Q: What does MS-PBEl give for MgCrRh₄Ga₂ (P4/mmm)?
A: The calculated band gap is 0.00 eV.

Q: What does r2SCAN+SOC give for Sn₄C₂TeSe (P6̄m2) (under an applied pressure of 3 GPa)?
A: The calculated band gap is 0.00 eV.

Task: estimate the MN15-L result for Zn6TeS5 (P31m).
Answer: calculated band gap 2.63 eV

Q: What does hybrid DFT (HSE06) give for Rb₃BiAs₆Se₁₂ (P3̄)?
A: The calculated band gap is 2.24 eV.

Task: estimate the TPSS result for LiCoN (Pmn2₁) ((010) plane strained biaxially by +4.5%).
Answer: calculated band gap 0.00 eV

Q: What does r2SCAN+D3(BJ) give for Hf₄V₅ (I4/mmm)?
A: The calculated band gap is 0.00 eV.

Task: estimate the mTASK result for LaYO₃ (R3̄) (R3̄ ordering, 50% unlike pairs) (remark: doubtful: a label or description may not fit the structure that was computed).
Answer: calculated band gap 6.07 eV

Q: What does LDA (VWN) give for tetragonal perovskite KNbO₃?
A: The calculated band gap is 1.56 eV.

Q: What does DFT (r2SCAN) give for Y₂AuMg (Fm3̄m) (at the lattice parameters of Y₂AuZn)?
A: The calculated band gap is 0.00 eV.

As measured, SbO2 (Pna21) has a band gap of 3.26 eV (powder, UV-vis absorption at room temperature).
Task: estimate the HSE12 result for SbO₂ (I4₁/amd).
Answer: calculated band gap 0.00 eV

Q: What does hybrid DFT (HSE06) give for Hf3Zr3FeBi2 (P-62m)?
A: The calculated band gap is 0.00 eV.

Q: What does hybrid DFT (HSE06) give for LiRuO₃ (R3c)?
A: The calculated band gap is 0.00 eV.

Q: What does DFT (PBEsol) give for Nb₄W₅Mo (P4/mmm) ([100] axis strained by -2.4%, remaining dimensions unchanged)?
A: The calculated band gap is 0.00 eV.

Task: estimate the PBEsol+SOC result for Pb₂MnNSb (P4/mmm) (at the lattice parameters of Pb₂CaNSb).
Answer: calculated band gap 0.00 eV

As measured, Al0.75Ga0.25N (alloy, wurtzite, P63mc) has a band gap of 5.25 eV (film, 300 K, deep-UV photoluminescence).
Q: What does HSEsol give for Al₃GaN₄ (Pm3̄m)?
A: The calculated band gap is 3.23 eV.

Q: What does GW (G₀W₀@HSE06) give for Be4Zn2Se5Te (P3m1) (+0.5% biaxial strain in the (0001) plane)?
A: The calculated band gap is 3.48 eV.

Q: What does hybrid DFT (HSE06) give for Mn₃ZnSeTe₃ (P3m1) (at the lattice parameters of Cd₃ZnSeTe₃)?
A: The calculated band gap is 1.27 eV.

Q: What does r2SCAN+SOC give for Ba2MgAgAl4 (C2/m) (-1.6% uniaxial strain along [010])?
A: The calculated band gap is 0.00 eV.

Task: estimate the HSEsol result for Sn2Te3 (R-3m).
Answer: calculated band gap 0.00 eV

Task: estimate the hybrid DFT (HSE06) result for Mg2HgC3N6 (C2/m).
Answer: calculated band gap 2.67 eV

Q: What does r2SCAN+rVV10 give for C14H14N4O6 (P-1) (+3% uniaxial strain along [100], other dimensions held)?
A: The calculated band gap is 2.25 eV.

Task: estimate the HSE12 result for perovskite LuNiO₃ (Pnma) ([010]–[100] shear strain: +6.75%).
Answer: calculated band gap 0.00 eV

Task: estimate the HISS result for C2H5N3O3 (Cc) (at 3 GPa).
Answer: calculated band gap 5.23 eV

Task: estimate the PBEsol0 result for Sn₂S₃Se (P1̄).
Answer: calculated band gap 2.19 eV